At the r²SCAN level, intermetallic Ta3Au (space group R-3m) shows a bulk modulus of 206 GPa.
At the r2SCAN+rVV10 level, Sb4Se3 (space group R-3m) shows a bulk modulus of 36 GPa.
According to r2SCAN+U, KMoO2 (space group R-3m) has a bulk modulus of 108 GPa.
At the r2SCAN+rVV10 level, TlBH4 (thallous borohydride) (space group F-43m) shows a bulk modulus of 20 GPa.
At the r²SCAN level, Ba2DySbO6 (space group Fm-3m) shows a bulk modulus of 147 GPa.
At the r²SCAN level, ordered K0.5Na0.5NbO3 (space group Amm2) shows a bulk modulus of 139 GPa. As measured, K0.5Na0.5NbO3 (alloy, Amm2) has a bulk modulus of 127.7 GPa (resonant ultrasound spectroscopy).
According to r²SCAN, HfZrBeGe3Se (space group P4/nmm) has a bulk modulus of 118 GPa.
According to r²SCAN, intermetallic ScNb2Tc2 (space group I4/mmm) has a bulk modulus of 172 GPa.
At the r2SCAN+rVV10 level, B4AsP3 (space group P-43m) shows a bulk modulus of 164 GPa.
At the r2SCAN+rVV10 level, Sc2In2S (scandium indium sulfide) (space group R-3m) shows a bulk modulus of 71 GPa.
According to r²SCAN, Mg3Pd20Si6 (magnesium palladium silicide) (space group F-43m) has a bulk modulus of 144 GPa.
At the r²SCAN level, NiZnAs (space group P-43m) shows a bulk modulus of 120 GPa.
At the r2SCAN+U level, rosiaite-type nickel(II) antimonate (space group P-31m) shows a bulk modulus of 149 GPa.
According to r2SCAN+U, Ni5Co3O8 (nickel cobalt oxide) (space group Im-3m) has a bulk modulus of 205 GPa.
According to r²SCAN, intermetallic Ag3CdAl2 (space group P3m1) has a bulk modulus of 94 GPa.
At the r²SCAN level, Y8Rh3Pd21 (space group P4mm) shows a bulk modulus of 141 GPa.
At the GGA-PBEsol level, CsSc2ZrTe2 (cesium scandium zirconium telluride) (space group P4/mmm) shows a bulk modulus of 47 GPa.
At the r2SCAN+rVV10 level, AgCuGaBS4 (space group I-4) shows a bulk modulus of 95 GPa.
According to r2SCAN+rVV10, Ca3CdZnAs2S2 (space group R3m) has a bulk modulus of 62 GPa.
According to r²SCAN, Rb2TeO4 (rubidium tellurate) (space group C2/m) has a bulk modulus of 28 GPa.
At the r2SCAN+rVV10 level, CaY2ZrTe6 (space group C2/m) shows a bulk modulus of 30 GPa.
At the r²SCAN level, Sc2Ti3Ge3 (space group P63/mcm) shows a bulk modulus of 114 GPa.
At the r²SCAN level, KCaY(PO4)2 (space group P64) shows a bulk modulus of 101 GPa.
At the r²SCAN level, WOs3 (space group P63/mmc) shows a bulk modulus of 399 GPa.